TiNbC (Cmmm) by r2SCAN → volume 14 Å³/atom
Na11Mn2I4Cl11 (I-4m2) by r²SCAN+U+rVV10 → largest atomic moment 4.46 μB, magnetisation 0.00 T, lead of parallel spins over the best other order -52.1 meV per magnetic atom
cubic CsSrCl3 (Pm-3m) by r²SCAN+rVV10 → centre of the filled Cs p states -6.12 eV, height of the Cl p band's lower edge above the Cs p band's upper edge 4.66 eV
La2YTiO6 (P2_1/c) by r2SCAN → density 6.12 g/cm³, energy above competing phases 45 meV/atom, cohesive energy 6.98 eV/atom
zinc aluminum sulfide (I-4) by PBE → density 2.75 g/cm³, energy above competing phases 10 meV/atom, cohesive energy 3.91 eV/atom [experiment: ZnAl2S4 (wurtzite, P63mc): density = 2.63 g/cm³ (prepared at 1100 C, pycnometry)]
ThPt2Sn2 (P4/nmm) by r2SCAN → density 12.82 g/cm³, energy above competing phases 87 meV/atom, cohesive energy 5.63 eV/atom, states at Fermi level 0.35 per eV per atom
potassium hexachlorotechnetate(IV) (Fm-3m) by r²SCAN+rVV10 → density 2.82 g/cm³, energy above competing phases -118 meV/atom, cohesive energy 3.53 eV/atom
Li3Mn3CN2 (P4/nmm) by r2SCAN → computed band gap 0.0 eV
La2CoRuO6 (P21/c) by r2SCAN → formation energy -2.5 eV/atom
CdGa2SiN4 (I-4) by HSEsol → volume 11 Å³/atom
RbY2AsS2 (P-3m1) by r2SCAN → computed band gap 1.1 eV
LiNO3 (R-3c) by r2SCAN → formation energy -1.0 eV/atom [experiment: formation enthalpy = -115.35 kcal/mol (298 K)]
La2InGa2 (Pmmm) by r2SCAN → magnetic moment 0.0 μB/atom
TiVF6 (Fm-3m) by PBE → computed band gap 0.3 eV
KFe2Se3 (Cmcm) by r²SCAN+rVV10 → largest atomic moment 3.16 μB, magnetisation 0.00 T, lead of parallel spins over the best other order -483 meV per magnetic atom [experiment: ordered moment = 2.1 μB (for Fe, give or take 0.1, at 5 K, by neutron diffraction, on a polycrystal)]
Heusler ErPd2In by r2SCAN (remark: 4f moments left out) → magnetic moment 0.0 μB/atom